DFT results

At the LDA (VWN) level, CoBr2 (space group P-3m1) shows a computed band gap of 0.00 eV. Measurements on CoBr2 (P-3m1) find a band gap of 3.0 eV (film, 1 layer, scanning tunnelling spectroscopy).
According to r2SCAN0, rutile iron difluoride (-0.5% uniaxial strain along [001]) has a computed band gap of 4.65 eV.
According to DFT-PBEsol, ordered Sn$_{0.5}$Si$_{0.5}$O$_2$ (space group No. 9) (+5.4% shear strain between [010] and [001]) has a computed band gap of 2.97 eV.
According to PBE0@PBE, Li2SiO3 (space group Cmc21) (-3.6% biaxial strain in the (001) plane) has a computed band gap of 8.27 eV.
At the vdW-DF-cx level, Au1 Ga1 Se1 Te1 (space group No. 160) (+1% biaxial strain in the (0001) plane) shows a computed band gap of 0.00 eV.
According to revPBE, Al1 Ga1 O3 (space group No. 4) (+1.5% uniaxial strain along [100], other dimensions held) has a computed band gap of 3.48 eV. Experiment gives Al1 Ga1 O3 (alloy, R-3c) a band gap of 6.45 eV (film, XPS energy-loss onset).
At the DFT-HSE06 level, a two-dimensional structure of Mo1 Ta1 Te4 shows a computed band gap of 0.00 eV.
According to HSEsol, O9 Te1 W2 (space group No. 74) (Imma order with 44% unlike pairs) has a computed band gap of 2.79 eV.
According to DFT-PBEsol, GaAl2Sb3 (space group I-4m2) (+1% uniaxial strain along [001], other dimensions held) has a computed band gap of 0.66 eV.
At the DFT-HSE06 level, Pb2SbVO6 (space group Pmm2) shows a computed band gap of 0.00 eV.
According to DFT-PBEsol, Bi1 Na1 Nb1 O6 Sr1 (space group No. 216) has a computed band gap of 0.00 eV.
According to LAK, ordered HgTe$_{0.5}$S$_{0.5}$ (space group No. 166) (on the lattice of Pb2TeS) has a computed band gap of 0.00 eV.
According to HSE06@PBE, Al1 Ba1 H1 Si1 (space group No. 156) (+2% biaxial strain in the (10-10) plane) has a computed band gap of 1.08 eV.
At the rSCAN level, Ba1 Te3 Ti1 (space group No. 194) shows a computed band gap of 0.00 eV.
According to DFT-r2SCAN, Mo1 Ru1 Si4 (space group No. 67) (on the lattice of NbMoSi4) has a computed band gap of 0.00 eV.
According to SCAN, Sb1 Se4 V1 (space group No. 187) (spins alternating (0001) planes) has a computed band gap of 0.00 eV.